orthorhombic gallium aluminum arsenide (GaAl2As3) (Cmcm, no. 63) (pressurized to 2 GPa) was studied in GGA-PBE, where its cell parameter a equals 4.257 angstrom, its b equals 22.23 angstrom, its c-axis length equals 5.641 angstrom, its density ρ equals 4.335 g cm⁻³, its mean nearest-neighbour distance equals 2.461 angstrom and its distance from gallium to the closest atom in its first coordination shell equals 2.474 angstrom. Within r²SCAN, monoclinic C5GeSi2 (Cm, no. 8) (uniaxial strain ε = -2% along [100]) is found to have a cell parameter a of 9.667 angstrom, a b of 2.992 angstrom, a c-axis length of 5.237 angstrom, a density ρ of 4.193 g cm⁻³, a mean nearest-neighbour distance of 1.735 angstrom and a distance from carbon to the closest atom in its first coordination shell of 1.557 angstrom. Within GGA-PBEsol, Hf4C3N (R-3m) is found to have a cell parameter a of 3.242 angstrom, a c-axis length of 31.68 angstrom, a density ρ of 13.20 g cm⁻³ and a mean nearest-neighbour distance of 2.268 angstrom. tetragonal copper indium gallium selenide (Cu2InGaSe4) (I-4, no. 82) (biaxial ε_∥ = -1%, (001) plane) was studied in GGA-PBE, where its cell parameter a equals 5.716 angstrom, its c-axis length equals 11.71 angstrom, its density ρ equals 5.448 g cm⁻³, its mean nearest-neighbour distance equals 2.465 angstrom, its distance from indium to the closest atom in its first coordination shell equals 2.636 angstrom and its longest center-to-vertex distance in the In coordination polyhedron equals 2.636 angstrom. Ga2Al2N3As (Cm) (+1% biaxial strain in the (010) plane) was studied in LDA, where its cell parameter a equals 12.42 angstrom, its b equals 3.290 angstrom, its c-axis length equals 5.790 angstrom, its density ρ equals 4.872 g cm⁻³, its mean nearest-neighbour distance equals 1.998 angstrom and its distance from aluminum to the closest atom in its first coordination shell equals 1.933 angstrom. A sheet of ZrNCl was studied in GGA-PBEsol, where its cell parameter a equals 3.582 angstrom, its mean nearest-neighbour distance equals 2.321 angstrom and its thickness between the outermost atoms equals 6.170 angstrom. monoclinic Ge5Si9 (Cm, no. 8) was studied in GGA-PBE, where its cell parameter a equals 13.06 angstrom, its b equals 3.945 angstrom, its c-axis length equals 11.81 angstrom, its density ρ equals 3.379 g cm⁻³, its mean nearest-neighbour distance equals 2.394 angstrom and its conventional unit cell angle β equals 95.73 deg. tetragonal lead strontium titanium oxide (PbSrTi2O6) (P4mm, no. 99) (uniaxial strain ε = -1.5% along [110]) was studied in GGA-PBE, where its cell parameter a equals 3.890 angstrom, its density ρ equals 6.367 g cm⁻³, its mean nearest-neighbour distance equals 2.028 angstrom, its distance from titanium to the closest atom in its first coordination shell equals 1.789 angstrom and its longest center-to-vertex distance in the Ti coordination polyhedron equals 1.970 angstrom. Within PBE+U, K2Mn3PdO6 (R-3m) is found to have a cell parameter a of 6.323 angstrom and a c-axis length of 18.27 angstrom. Within GGA-PBEsol, trigonal iron cobalt oxide (FeCoO2) (P3m1, no. 156) (uniaxial strain ε = +0.75% along [0001]) is found to have a cell parameter a of 3.047 angstrom, a c-axis length of 13.99 angstrom, a density ρ of 6.503 g cm⁻³, a mean nearest-neighbour distance of 2.101 angstrom, a distance from cobalt to the closest atom in its first coordination shell of 2.089 angstrom and a longest center-to-vertex distance in the Co coordination polyhedron of 2.123 angstrom. Within GGA-PBEsol, B1 lanthanum monosulfide is found to have a cell parameter a of 5.809 angstrom, a density ρ of 5.794 g cm⁻³ and a mean nearest-neighbour distance of 2.904 angstrom. In experiments on LaS (Fm-3m), a = 5.852 Å (fcc) and the density is 5.75 g/cm³ (293 K). monoclinic GeSeSnTe (Pm, no. 6) was studied in rev-vdW-DF2, where its cell parameter a equals 4.606 angstrom, its b equals 4.169 angstrom, its c-axis length equals 11.62 angstrom, its density ρ equals 5.923 g cm⁻³, its mean nearest-neighbour distance equals 2.730 angstrom and its conventional unit cell angle β equals 90.58 deg. Within LDA, tetragonal lanthanum aluminum silicide (LaAlSi) (I41md, no. 109) (biaxial ε_∥ = +2.4%, (001) plane) is found to have a cell parameter a of 4.346 angstrom, a c-axis length of 14.34 angstrom, a density ρ of 4.756 g cm⁻³, a mean nearest-neighbour distance of 2.681 angstrom, a distance from lanthanum to the closest atom in its first coordination shell of 3.210 angstrom and a longest center-to-vertex distance in the La coordination polyhedron of 3.307 angstrom. Experimentally, unstrained LaAlSi (I41md) has a = 4.306, c = 14.664 Å (single crystal, 150 K, single-crystal X-ray diffraction). WCo7 (Pmm2) was studied in GGA-PBE, where its cell parameter a equals 2.581 angstrom, its b equals 4.062 angstrom, its c-axis length equals 8.707 angstrom, its density ρ equals 10.85 g cm⁻³, its mean nearest-neighbour distance equals 2.473 angstrom and its distance from cobalt to the closest atom in its first coordination shell equals 2.442 angstrom. Within GGA-PBEsol, monoclinic ordered In0.125Al0.875N (Cm, no. 8) is found to have a cell parameter a of 21.10 angstrom, a b of 3.158 angstrom, a c-axis length of 5.487 angstrom, a density ρ of 3.910 g cm⁻³, a mean nearest-neighbour distance of 1.900 angstrom and a conventional unit cell angle β of 105.0 deg. rhombohedral IrCo intermetallic (R-3m, no. 166) was studied in GGA-PBE, where its cell parameter a equals 2.666 angstrom, its c-axis length equals 12.60 angstrom, its density ρ equals 16.13 g cm⁻³ and its mean nearest-neighbour distance equals 2.604 angstrom. tetragonal palladium indium phosphide (Pd5InP) (P4/mmm, no. 123) was studied in GGA-PBE, where its cell parameter a equals 3.981 angstrom, its c-axis length equals 7.020 angstrom, its density ρ equals 10.12 g cm⁻³ and its mean nearest-neighbour distance equals 2.545 angstrom. Experiment gives Pd5InP (P4/mmm) a = 3.928, c = 6.917 Å (tetragonal). Within GGA-PBEsol, MgSnN2 (R3m) (+2% biaxial strain in the (11-20) plane) is found to have a cell parameter a of 3.446 angstrom, a c-axis length of 17.15 angstrom, a density ρ of 4.909 g cm⁻³, a mean nearest-neighbour distance of 2.057 angstrom, a distance from magnesium to the closest atom in its first coordination shell of 2.076 angstrom and a longest center-to-vertex distance in the Mg coordination polyhedron of 2.194 angstrom. trigonal ordered SnS0.5Se1.5 (P-3m1, no. 164) (uniaxial strain ε = +2% along [1-100]) was studied in PBE+D3(BJ), where its cell parameter a equals 3.851 angstrom, its c-axis length equals 23.59 angstrom, its density ρ equals 5.617 g cm⁻³, its mean nearest-neighbour distance equals 2.686 angstrom, its distance from selenium to the closest atom in its first coordination shell equals 2.715 angstrom and its longest center-to-vertex distance in the Se coordination polyhedron equals 2.744 angstrom. Sc3InN4 (I4/mmm) was studied in GGA-PBEsol, where its cell parameter a equals 4.510 angstrom, its c-axis length equals 9.057 angstrom, its density ρ equals 5.511 g cm⁻³ and its mean nearest-neighbour distance equals 2.226 angstrom. Sc2Ge2Te5 (P-3m1) was studied in rev-vdW-DF2, where its cell parameter a equals 4.168 angstrom, its c-axis length equals 17.08 angstrom, its density ρ equals 5.643 g cm⁻³ and its mean nearest-neighbour distance equals 2.911 angstrom. Within GGA-PBE, tetragonal barium strontium hafnium oxide (BaSrHf2O6) (I-42m, no. 121) (biaxial ε_∥ = -1%, (110) plane) is found to have a cell parameter a of 5.856 angstrom, a c-axis length of 8.316 angstrom, a density ρ of 7.897 g cm⁻³, a mean nearest-neighbour distance of 2.211 angstrom, a distance from hafnium to the closest atom in its first coordination shell of 2.076 angstrom and a longest center-to-vertex distance in the Hf coordination polyhedron of 2.112 angstrom. hexagonal LaPd2In intermetallic (P63/mmc, no. 194) (pressurized to 2 GPa) was studied in r²SCAN, where its cell parameter a equals 4.641 angstrom, its c-axis length equals 9.289 angstrom, its density ρ equals 8.943 g cm⁻³, its mean nearest-neighbour distance equals 2.847 angstrom, its distance from palladium to the closest atom in its first coordination shell equals 2.778 angstrom and its longest center-to-vertex distance in the Pd coordination polyhedron equals 3.178 angstrom. When LaPd2In (P63/mmc) at ambient pressure is measured, a = 4.649, c = 9.362 Å (powder X-ray diffraction). Within PBE+D3(BJ), rhombohedral ordered GaTe0.5Se0.5 (R3m, no. 160) (pressurized to 3 GPa) is found to have a cell parameter a of 3.865 angstrom, a c-axis length of 23.28 angstrom, a density ρ of 5.724 g cm⁻³, a mean nearest-neighbour distance of 2.478 angstrom, a distance from gallium to the closest atom in its first coordination shell of 2.405 angstrom and a longest center-to-vertex distance in the Ga coordination polyhedron of 2.605 angstrom.